Simulation summary

Calculations on Al3Ru (Pmmn) with DFT-PBEsol yield an electron-phonon resistivity at 300 K of 16.1 uOhm cm.
Calculations on AuKSe2 (P4/mbm) with optB88-vdW yield an enthalpy of formation of -0.62 eV per atom.
With SevenNet-l3i5 (machine-learned potential), we obtain for NaCuSe (P-6m2) an elastic stiffness coefficient c44 of 4.73 GPa, a ν (Hill average) of 0.342, a polycrystalline P-wave velocity of 3.692 km/s, a shear sound speed (polycrystalline) of 1.808 km/s and a Debye temperature from elastic constants of 219.3 K.
Calculations on As2Ga7P4Sb (R3m) with PET-OMat-S (machine-learned potential) yield a Voigt–Reuss–Hill shear modulus of 39.12 GPa, an E_Hill of 97.31 GPa, an elastic stiffness coefficient c11 of 119.5 GPa, an elastic stiffness coefficient c12 of 36.03 GPa, an elastic stiffness coefficient c13 of 31.44 GPa and an elastic stiffness coefficient c33 of 132.8 GPa.
With DFT (r2SCAN), we obtain for CaSnZn (P6_3mc) (under 0.5 GPa) (remark: without LO-TO splitting) a maximum zone-center phonon frequency (no LO-TO splitting) of 227 cm^-1.
Calculations on MoPt2-type Pt2W (under 8 GPa) with HISS yield a cell volume per atom of 14.5 A^3/atom.
With r2SCAN+rVV10, we obtain for 2H-MoTe2 (P63/mmc) (+2% uniaxial strain along [11-20], other dimensions held) a computed E_g of 0.83 eV. Experimentally, unstrained MoTe2 (2H, P63/mmc) has a band gap of 1.0 eV.
With DFT-PBEsol, we obtain for Cu2GeS3SeSr (P1) a shear sound speed (polycrystalline) of 2.037 km/s and a Debye temperature from elastic constants of 245.6 K.
With DFT-PBEsol, we obtain for Sr3Bi2 (R-3) a computed E_g of 0.00 eV.
Calculations on CoCuInTi (F-43m) with DFT (r2SCAN) yield a D_calc of 8.325 g/cm^3, an average nearest-neighbour interatomic distance of 2.643 Å, a lattice parameter a of 6.105 Å and an avg. NN distance at the Co site (8 neighbors) of 2.643 Å.
Calculations on Ca2AuO2Br (R-3m) with DFT-PBEsol yield an electron effective mass of 0.52 m0.
With TPSS, we obtain for ordered W0.625Mo0.375 (Pm) a density of electronic states g(E) within roughly 0.2 eV on either side of the Fermi level of 0.453 states/eV per atom.
Calculations on In3Pd2 (P-3m1) with DFT (r2SCAN) yield a density of electronic states g(E) within roughly 0.2 eV on either side of the Fermi level of 0.280 states/eV per atom, a free-carrier plasma energy averaged over all directions of 5.779 eV, a Drude plasma frequency for light polarized in the basal plane of 6.179 eV, an intraband plasma frequency ω_p (E ∥ c) of 4.880 eV, a bulk resistivity × MFP, directional mean of 14.95 10⁻¹⁶ Ω m² and a basal-plane ρλ of 13.41 10⁻¹⁶ Ω m².
With PET-OMAD-S (machine-learned potential), we obtain for La2O2PSbZn2 (P4mm) a lowest zone-centre optic mode frequency (negative when imaginary) of 51.23 cm^-1.
Calculations on ordered PbS0.25Se0.5Te0.25 (P-4m2) with PET-OMat-S (machine-learned potential) yield a cell volume per atom of 41.5 A^3/atom.
Calculations on Fe2YZn (R3m) with HISS (remark: doubtful: it relaxed to a cell whose proportions differ from the given one's by over 8%) yield a cell volume per atom of 18.9 A^3/atom.
With HISS, we obtain for MgNb2Rh3 (P4/mmm) a lowest zone-centre optic mode frequency (negative when imaginary) of 85.48 cm^-1.
Calculations on BrLiSZn (P3m1) with DFT-PBEsol yield an enthalpy of formation of -1.17 eV per atom.
Calculations on Al2LuSi2 (P-3m1) (-1.6% (0001) biaxial strain) with DFT (r2SCAN) (remark: without LO-TO splitting) yield a maximum zone-center phonon frequency (no LO-TO splitting) of 405 cm^-1.
Calculations on FScSe (P6_3/mmc) (in the YSeF lattice) with DD-r2SCANH yield a computed E_g of 2.15 eV.
With DFT-PBEsol, we obtain for Mg2ZnCdSn2O8 (Imm2) a Voigt–Reuss–Hill shear modulus of 57.09 GPa, an E_Hill of 150.7 GPa, a ν (Hill average) of 0.320, a polycrystalline P-wave velocity of 6.096 km/s and a shear sound speed (polycrystalline) of 3.138 km/s.
Calculations on AlIrTiZn (F-43m) with rVV10 yield a ν (Hill average) of 0.388.
With DD-r2SCANH, we obtain for ordered Mg0.5Zn0.5Se (R3m) (under 1.5 GPa) a computed direct band gap of 3.372 eV.
Calculations on KGaS2 (I4/mcm) with HISS yield a computed direct band gap of 4.824 eV and a direction-averaged hole mass m_h (harmonic mean) of 0.884 m0.